* Mg3Ti4Al (P4/mmm), on the lattice of Mg3Sc4Al: HSE06 theoretical energy gap 0.00 eV
* VW$_{3}$ (I4/mmm, no. 139): r2SCAN theoretical energy gap 0.00 eV
* Pb2SnSSe2 (Fmm2): HSE06 theoretical energy gap 0.33 eV
* CrMoNi$_{8}$ (P4/m, no. 83): HSE06 theoretical energy gap 0.00 eV
* Ca$_{2}$ZnO$_{3}$ (Cc, no. 9): HSE06 theoretical energy gap 4.11 eV
* GaCl2Br (C2/m): HSE06+D3 theoretical energy gap 5.12 eV
* Ti$_{6}$HfAl (P-6m2, no. 187), under biaxial strain of +1% in the (0001) plane, other dimensions fixed: HSE06 theoretical energy gap 0.00 eV
* TiSi$_{4}$C$_{5}$ (I-4, no. 82), biaxial ε$_{∥}$ = +3.6%, (001) plane: HSE06 theoretical energy gap 2.73 eV
* ScAlTa2O8 (Imm2): r2SCAN theoretical energy gap 3.27 eV
* LaPbO$_{2}$Br (I4mm, no. 107), biaxial ε$_{∥}$ = +2%, (001) plane: HSE06 theoretical energy gap 3.71 eV
* ZnHfN2 (I41/amd): DD-r²SCANH theoretical energy gap 2.13 eV
* Pt4P3N5 (R3): r2SCAN theoretical energy gap 0.27 eV
* ZrOSe (P4/nmm, no. 129): GLLB-SC theoretical energy gap 1.45 eV
* Mn$_{2}$RuC$_{6}$As$_{6}$ (P-31m, no. 162): HISS theoretical energy gap 0.71 eV
* TaWCo$_{4}$ (Cmmm, no. 65): vdW-DF2 theoretical energy gap 0.00 eV
* C15b Laves phase MgCu$_{4}$Sn, biaxial ε$_{∥}$ = -2%, (001) plane: PBEsol theoretical energy gap 0.00 eV
* N$_{2}$S$_{3}$O (Cc, no. 9), at a pressure of 8 GPa: LDA theoretical energy gap 1.80 eV
* GaAl$_{2}$N$_{3}$ (P6$_{3}$mc, no. 186), biaxial ε$_{∥}$ = +1%, (0001) plane: GLLB-SC theoretical energy gap 4.96 eV [experimental value: GaAl2N3 (alloy, P63mc): band gap 4.87 eV (film, optical transmittance and reflectance)]
* NiB$_{4}$ (R-3m, no. 166), biaxial ε$_{∥}$ = -1%, (0001) plane: PBEsol theoretical energy gap 0.00 eV
* Ca$_{3}$MgRh$_{4}$N$_{4}$ (I4/mmm, no. 139): HSE06 theoretical energy gap 0.00 eV
* TiTaSnSe$_{6}$ (P3m1, no. 156), with the lattice vectors of HfTaSnSe$_{6}$: r²SCAN+D3(BJ) theoretical energy gap 0.00 eV
* Ni4MgIn5Sn2 (P-42m): PBEsol+DMFT theoretical energy gap 0.00 eV
* Y$_{3}$N$_{2}$ (P-3m1, no. 164): HSEsol+SOC theoretical energy gap 0.00 eV
* Ra3BaO4 (Cmmm), on the lattice of Ra3SrO4: optPBE-vdW theoretical energy gap 1.88 eV